Calculated properties

lithium nickel iron fluoride LiNi₄FeF₁₂ (I4₁md) by r2SCAN+U → largest atomic moment 4.06 μB, magnetisation 0.00 T, lead of parallel spins over the best other order -27 meV per magnetic atom
La3BN4 (Pnma) by r2SCANh → magnetic moment 0.00 μB per atom
AgCuO (I4/mmm), no spin by hybrid DFT (HSE06) → computed band gap 1.46 eV
calcium hydroxide (Ca(OH)₂) (Pnma) by DFT-PBE → volume 11.1 Å³ per atom; vs experimental value: Ca(OH)2 (P-3m1): volume 10.96 Å³/atom (diffraction)
ferric oxide (Fe₂O₃) (P1̄) by DFT (r2SCAN) → largest atomic moment 3.87 μB, magnetisation 0.54 T, lead of parallel spins over the best other order -301 meV per magnetic atom; vs experimental value: Fe2O3 (maghemite (gamma)): saturation magnetisation 0.478 T; Fe2O3 (α, corundum, R-3c): ordered moment 5 μB (for Fe)
half-Heusler HfIrSb (F-43m) by hybrid DFT (HSE06) → computed least direct gap 1.69 eV
Na3CeF7 (Cm) by hybrid DFT (HSE06) → computed least direct gap 5.13 eV
FeCo3NiAl3 (R-3m) by DFT (r2SCAN) → largest atomic moment 2.95 μB, magnetisation 0.76 T, size of the spin polarisation at Fermi level 100 %, lead of parallel spins over the best other order 101 meV per magnetic atom
strontium calcium rhodium hydride SrCaRhH₅ (Imm2) by DFT (r2SCAN) → volume 12.7 Å³ per atom
AgCs₂PS₄ (Fddd) by r2SCAN+rVV10 → magnetic moment 0.00 μB per atom
scandium manganese silicide Sc₅MnSi₄ (C2/m) by DFT-PBE → volume 18.2 Å³ per atom
CaCrO3 (Pnma) by a study of an altermagnet's splitting in HSE06 (with r2SCAN+U's k-mesh correction) → mean altermagnetic splitting in HSE06 0.014 eV